Computed values

compound, space group, system, experiment, functional, result
thortveitite-type Cd2As2O7, -, "(110) face, 10.9 Å thick", -, r²SCAN+rVV10, calculated E_g (direct) 2.791 eV
InBr, "Cmcm, #63", "zinc incorporated on the indium sublattice (Zn_In), 1/12 substitution", "InBr (Cmcm): band gap = 2.13 eV (an indirect exciton gap, at 2 K, by wavelength-modulated absorption, on a single crystal)", GGA-PBE, calculated largest eigenvalue gap in the neighborhood of the Fermi level 0.732 eV; calculated ε(lowest unoccupied) − ε(highest occupied) 0.000 eV